{"formula": "Sc2MnAuC", "sg": "#123", "xc": "GGA-PBEsol", "remark": "not the ground state", "volume [Å³/atom]": 15.1}
{"formula": "TiNiZn5", "sg": "P4/mmm", "case": "+0.8% biaxial strain in the (001) plane", "xc": "SevenNet-l3i5 (machine-learned potential)", "volume [Å³/atom]": 15.4}
{"formula": "Ir7Sn", "sg": "#225", "xc": "OFR2", "volume [Å³/atom]": 14.7}
{"formula": "LaTa2Sn2", "sg": "#139", "xc": "PET-OMAD-S (machine-learned potential)", "volume [Å³/atom]": 23.3}
{"formula": "1T-SnSe2", "sg": "P-3m1", "xc": "rev-vdW-DF2", "volume [Å³/atom]": 26.3, "experiment": "volume 25.74 Å³/atom (diffraction)"}
{"formula": "MgZn2HgSe4", "sg": "#40", "xc": "GGA-PBEsol", "volume [Å³/atom]": 24.8}
{"formula": "HfMnIr2", "sg": "#225", "xc": "GGA-PBEsol", "volume [Å³/atom]": 15.5}
{"formula": "tetragonal zircon BiVO4", "case": "(001) in-plane biaxial strain of -1.2%", "xc": "r2SCAN meta-GGA", "volume [Å³/atom]": 14.1, "experiment": "unstrained BiVO4 (I41/amd): volume 14.63 Å³/atom (diffraction)"}
{"formula": "Sr2AgMg", "sg": "#11", "xc": "HSE06 hybrid DFT", "volume [Å³/atom]": 36.5}
{"formula": "MgZr6Al", "sg": "Cmmm", "case": "Cmmm order", "xc": "PET-OMAD-S (machine-learned potential)", "volume [Å³/atom]": 20.9}
{"formula": "Ru2AgCu4", "sg": "R3m", "case": "+1.5% biaxial strain in the (0001) plane", "xc": "PET-OMAD-S (machine-learned potential)", "volume [Å³/atom]": 13.1}
{"formula": "Zr3Pd2Cu", "sg": "#65", "xc": "r2SCAN meta-GGA", "volume [Å³/atom]": 18.1}
{"formula": "HfSn4Se10", "sg": "#164", "case": "(0001) in-plane biaxial strain of -1.5%", "xc": "r2SCAN+D3(BJ)", "volume [Å³/atom]": 25.6}
{"formula": "Ga3Al2N4P", "sg": "R3m", "case": "at 6 GPa", "xc": "GGA-PBEsol", "volume [Å³/atom]": 12.0}
{"formula": "TiMo3", "sg": "#225", "xc": "PET-OMat-S (machine-learned potential)", "volume [Å³/atom]": 15.7}
{"formula": "CdSnO3", "sg": "#155", "case": "ordering with R3 symmetry, 75% of pairs unlike", "xc": "GGA-PBEsol", "volume [Å³/atom]": 12.9}